Q: What does HSE06 give for Sc6TaSbO2 (Fm-3m)?
A: The bulk modulus B is 108 GPa.

Task: estimate the LDA result for Ag8Al (I4/mmm) (remark: doubtful: it includes the strain energy of another functional's geometry).
Answer: formation energy 0.0 eV/atom

Task: estimate the PET-OMAD-S (machine-learned potential) result for BaMgPd2Zn2 (P-3m1).
Answer: V/N 21 Å³/atom

Q: What does MS2 give for L12-ordered Au3Cu ([110]–[001] shear strain: +2.4%)?
A: The strain energy is 0.539 meV per atom and the τ is 0.895 GPa.

Task: estimate the r²SCAN+D3(BJ) result for Na2N2C2SO (Pm) (remark: without LO-TO splitting).
Answer: highest phonon wavenumber at q = 0 (without LO–TO splitting) 2253 1/cm

Task: estimate the PET-OMat-S (machine-learned potential) result for In4Co4BiSb3 (P-43m) (uniaxially strained by -1% along [110]).
Answer: strain energy 0.584 meV per atom and σ (uniaxial, tension positive) -0.890 GPa

Q: What does r2SCAN give for Ag2B2S3Se (C2)?
A: The average electron effective mass is 0.37 m_0.

Task: estimate the PET-OMat-S+D3(BJ) (machine-learned potential) result for 3R-WS2 (R3m).
Answer: V/N 18 Å³/atom
In experiments on it, the volume is 17.74 Å³/atom (diffraction).

Q: What does r2SCAN give for MgInAlTe4 (I-4) (uniaxially strained by +1% along [100])?
A: The total (electronic + ionic) dielectric constant is 9.

Q: What does PBEsol give for Ta4C2SiGe (P-6m2)?
A: The N(E) within ~0.2 eV of EF is 0.320 states/eV per atom, the Voigt–Reuss–Hill shear modulus is 116.3 GPa, the isotropic Young's modulus in the Voigt–Reuss–Hill (VRH) scheme is 298.8 GPa, the C11 is 329.9 GPa, the C12 is 153.0 GPa and the C13 is 196.3 GPa.

Task: estimate the r2SCAN result for AlGa3Se6 (P1).
Answer: V/N 25 Å³/atom

Task: estimate the PBEsol+D3(BJ) result for AgCNS (Cm).
Answer: theoretical band gap 2.1 eV
Experimentally, AgCNS (C2/c) has a band gap of 3.4 eV (powder, nanostructure, diffuse reflectance).

Q: What does r2SCAN give for ZnTe (uniaxially strained by +2.4% along [110])?
A: The strain energy is 3.186 meV per atom and the σ (uniaxial, tension positive) is 1.527 GPa.

Q: What does r2SCAN give for VMoNi10 (P-1)?
A: The formation energy is -0.1 eV/atom.

Task: estimate the PBEsol result for HgZn4Te5 (I-4m2) (+2.4% shear strain between [100] and [001]) (remark: without LO-TO splitting).
Answer: highest phonon wavenumber at q = 0 (without LO–TO splitting) 194 1/cm

Q: What does r2SCAN give for Pt2Al3 (P-3m1) (remark: without LO-TO splitting)?
A: The highest phonon wavenumber at q = 0 (without LO–TO splitting) is 361 1/cm.

Task: estimate the WC result for LaAu2Zn2B (P4/mmm).
Answer: theoretical band gap 0.0 eV

Q: What does MACE-MPA-0+D3(BJ) (machine-learned potential) give for ZnAl2SnO6 (P-3m1)?
A: The V/N is 11 Å³/atom.

Task: estimate the TASK result for LaInS2 (R-3m).
Answer: average electron effective mass 2.20 m_0

Q: What does HISS give for TiRuCoGa (F-43m) (at 2 GPa)?
A: The V/N is 13 Å³/atom.

Task: estimate the MACE-MPA-0 (machine-learned potential) result for Ba6MgZnO8 (R32).
Answer: polycrystalline shear wave velocity 2.386 km/s and ΘD (elastic) 294.5 K

Task: estimate the PBEsol result for Pb2MgSnTe4 (R3m).
Answer: crystallographic density Dx 7.151 g/cm³, average distance from each atom to its closest neighbor 3.107 Å, unit cell dimension a 4.443 Å, c lattice constant 43.51 Å and mean distance d_avg of the 6 nearest atoms from the Mg site 3.010 Å

Q: What does LAK give for Mo3Ru (Pm-3n)?
A: The V/N is 16 Å³/atom.

Q: What does PBEsol give for Na2HgSiTe4 (I-42m)?
A: The frequency of the lowest Γ-point optical mode (negative values denote imaginary frequencies) is 23.09 1/cm.

Task: estimate the SevenNet-0 (machine-learned potential) result for RuRh4Al5 (P4/mmm).
Answer: bulk modulus B 203 GPa

Q: What does r2SCAN give for HfAuZn2 (F-43m)?
A: The V/N is 17 Å³/atom.

Task: estimate the PBEsol result for Zn2GeO4 (Cmc21).
Answer: max. Γ phonon freq. (computed cell) 672.8 1/cm

Q: What does r2SCAN give for CoPt8 (I4/mmm) (at 15 GPa)?
A: The spin polarisation in the vicinity of the Fermi level is -18.45 %.

Q: What does r2SCAN give for Ag2In (Cm)?
A: The V/N is 19 Å³/atom.

Q: What does MACE-MPA-0 (machine-learned potential) give for rhombohedral BiFeO3 (R3c) (-3% biaxial strain in the (0001) plane)?
A: The frequency of the lowest Γ-point optical mode (negative values denote imaginary frequencies) is 90.37 1/cm.

Task: estimate the r2SCAN result for Hf2Ge (I4/mcm) (uniaxially strained by +4.5% along [100]).
Answer: electron-phonon interaction constant lambda 0.319 and electron mean free path (EMFP) at room temperature 9.337 nm

Q: What does r2SCAN give for ZrGeO4 (I41/a) (-0.8% biaxial strain in the (100) plane)?
A: The frequency of the lowest Γ-point optical mode (negative values denote imaginary frequencies) is 170.4 1/cm.